Computed values

## YAlO₃ (space group Pnma, no. 62)
LDA results
remark: doubtful: it includes the strain energy of another functional's geometry
energy relative to the Pm3̄m phase: -133.5 meV per atom

## Cs3BrI2 (space group C2/m), at 6 GPa
GGA-PBEsol results
longest center-to-vertex distance in the Br coordination polyhedron: 3.497 angstrom
volume change: -21.10 %

## MnSe (space group P63/mmc), at 8 GPa
PET-OMat-S (machine-learned potential) results
remark: not the ground state
lowest optical-branch frequency at the BZ center (negative for an imaginary mode): 162.6 cm⁻¹

## ZnFeGa₄O₈ (space group F4̄3m, no. 216), at 9 GPa
GGA-PBEsol results
net spin moment: 0.29 μ_B/atom

## TiMo (space group Cmmm, no. 65)
MACE-MPA-0 (machine-learned potential) results
compression modulus: 180 GPa

## MgGe₂ZrO₅ (space group P3m1, no. 156)
r2SCAN+rVV10 results
me*: 0.68 m0

## WTiO₄ (space group Cmmm, no. 65), -1% biaxial strain in the (010) plane
GGA-PBE results
unit cell dimension a: 6.618 angstrom
b: 6.954 angstrom
lattice parameter c: 2.846 angstrom
mass per unit volume: 7.497 g cm⁻³
mean distance to the closest neighbouring atom: 1.980 angstrom
d_min(W–first shell): 1.956 angstrom

## Y₂ScGaO₆ (space group R3, no. 146)
GGA-PBEsol results
remark: doubtful
direction-averaged hole mass mh (harmonic mean): 2.012 m0

## ZrCoGe2Si2 (space group R3m)
MACE-MPA-0 (machine-learned potential) results
lowest optical-branch frequency at the BZ center (negative for an imaginary mode): 109.7 cm⁻¹

## La₂Co₂AlAs (space group P4mm, no. 99), +1.5% biaxial strain in the (001) plane
GGA-PBEsol results
density of states N(E) averaged over approximately EF ± 0.2 eV: 0.685 states/eV per atom
spin polarization P close to the Fermi level: 5.16 %
largest local magnetic moment (spin contribution): 0.694 Bohr magnetons

## SmGd (space group P63/mmc)
GGA-PBEsol results
mass per unit volume: 7.848 g cm⁻³
mean distance to the closest neighbouring atom: 3.578 angstrom
unit cell dimension a: 3.589 angstrom
lattice parameter c: 11.67 angstrom
average nearest-neighbor distance at the 12-coordinate Gd site: 3.584 angstrom

## ScNbO₄ (space group Cmmm, no. 65), +1.5% uniaxial strain along [010]
GGA-PBE results
strain energy: 1.897 meV per atom
uniaxial tensile stress (negative in compression): 3.498 GPa

## WO3 (space group P4/nmm), +1% uniaxial strain along [110]
PET-MAD-S 1.6 (machine-learned potential) results
remark: without LO-TO splitting
top zone-centre optical mode: 999 cm⁻¹

## wurtzite CdTe
SevenNet-l3i5 (machine-learned potential) results
VRH shear modulus G: 11.26 GPa
aggregate Young's modulus Y (VRH): 30.64 GPa
c11: 51.81 GPa
c12: 31.23 GPa
c13: 26.05 GPa
c33: 60.28 GPa
experiment: CdTe (F-43m): shear modulus = 14.2 GPa; CdTe (cubic, F-43m): Young's modulus = 36.52 GPa

## fcc Ni
MS2 results
density of states N(E) averaged over approximately EF ± 0.2 eV: 1.147 states/eV per atom
mean magnitude of the group velocity on the Fermi surface: 3.637 10⁵ m/s
spin polarization P close to the Fermi level: -74.44 %
largest local magnetic moment (spin contribution): 0.759 Bohr magnetons
experiment: ordered moment = 0.6 μB (fcc, for Ni, 0 K, neutron diffraction)

## TiWS₂Te₂ (space group P3m1, no. 156)
rev-vdW-DF2 results
atomic volume: 22.0 Å³ per atom

## InAgSn2O6 (space group I-42m)
GGA-PBE results
atomic volume: 12.9 Å³ per atom

## Ba₃HfTi₂O₉ (space group P4mm, no. 99), -3.6% biaxial strain in the (001) plane
HSEsol results
theoretical band gap Eg: 3.11 eV

## wurtzite ZnTe
GGA-PBE results
atomic volume: 29.5 Å³ per atom
experiment: volume = 27.59 Å³/atom (diffraction)

## PtAl₂ (space group I4/mmm, no. 139), -3% biaxial strain in the (001) plane, other dimensions held
PET-OMat-S (machine-learned potential) results
strain energy: 29.35 meV per atom
average in-plane stress (σxx + σyy)/2 (tensile > 0): -11.03 GPa

## MgGeN2 (space group P3m1), +1% biaxial strain in the (0001) plane
r²SCAN results
theoretical band gap Eg: 0.48 eV
experiment: MgGeN2 (Pna21): band gap = 4.28 eV (film, optical transmittance)

## TiGePTe2, sheet, +1% biaxial strain in its plane
GGA-PBE results
density of states N(E) averaged over approximately EF ± 0.2 eV: 0.427 states/eV per atom

## L12 NbRu₃, at 10 GPa
GGA-PBEsol results
lowest optical-branch frequency at the BZ center (negative for an imaginary mode): 156.4 cm⁻¹

## GeSi₁₁ (space group R3, no. 146)
PET-OMat-S (machine-learned potential) results
c44: 52.66 GPa

## CoAl (space group Pm-3m), on the lattice of CoSi
PET-OMat-S (machine-learned potential) results
remark: without LO-TO splitting
top zone-centre optical mode: 370 cm⁻¹

## Fe₃Ni₂ (space group Fmmm, no. 69), +1% biaxial strain in the (001) plane, other dimensions held
LDA (VWN) results
density of states N(E) averaged over approximately EF ± 0.2 eV: 1.137 states/eV per atom
spin polarization P close to the Fermi level: -9.40 %
largest local magnetic moment (spin contribution): 2.366 Bohr magnetons
experiment: unstrained Fe0.6Ni0.4 (alloy, Fm-3m): ordered moment = 2.44 μB (polycrystal, for Fe, 298 K, disordered, neutron scattering)

## CaAg2GeO4 (space group I-42m), +2.4% uniaxial strain along [100]
LDA results
direction-averaged hole mass mh (harmonic mean): 0.762 m0
strain energy: 0.906 meV per atom
uniaxial tensile stress (negative in compression): 0.871 GPa

## GeBi2S2Te2, sheet, +3.2% uniaxial strain in its plane, at right angles to a shortest lattice vector, other dimensions held
WC results
remark: doubtful
valence band maximum below the vacuum level: 5.48 eV

## SbVTe4, sheet
GGA-PBE results
mean distance to the closest neighbouring atom: 2.765 angstrom
thickness t measured between outermost atomic centres: 3.430 angstrom
unit cell dimension a: 3.754 angstrom
b: 7.315 angstrom
average nearest-neighbor distance at the 3-coordinate Te site: 2.858 angstrom

## HfSnTe4 (space group P-3m1)
optB88-vdW results
density of states N(E) averaged over approximately EF ± 0.2 eV: 0.341 states/eV per atom
VRH shear modulus G: 11.77 GPa
aggregate Young's modulus Y (VRH): 30.72 GPa
c11: 68.48 GPa
c12: 24.71 GPa
c13: 12.81 GPa

## Ca₂HfZrO₆ (space group Fm3̄m, no. 225)
AM05 results
remark: doubtful: it includes the strain energy of another functional's geometry
formation energy: -3.14 eV atom⁻¹

## tetragonal MgF₂
r²SCAN results
compression modulus: 109 GPa
experiment: bulk modulus = 101.32 GPa (tetragonal)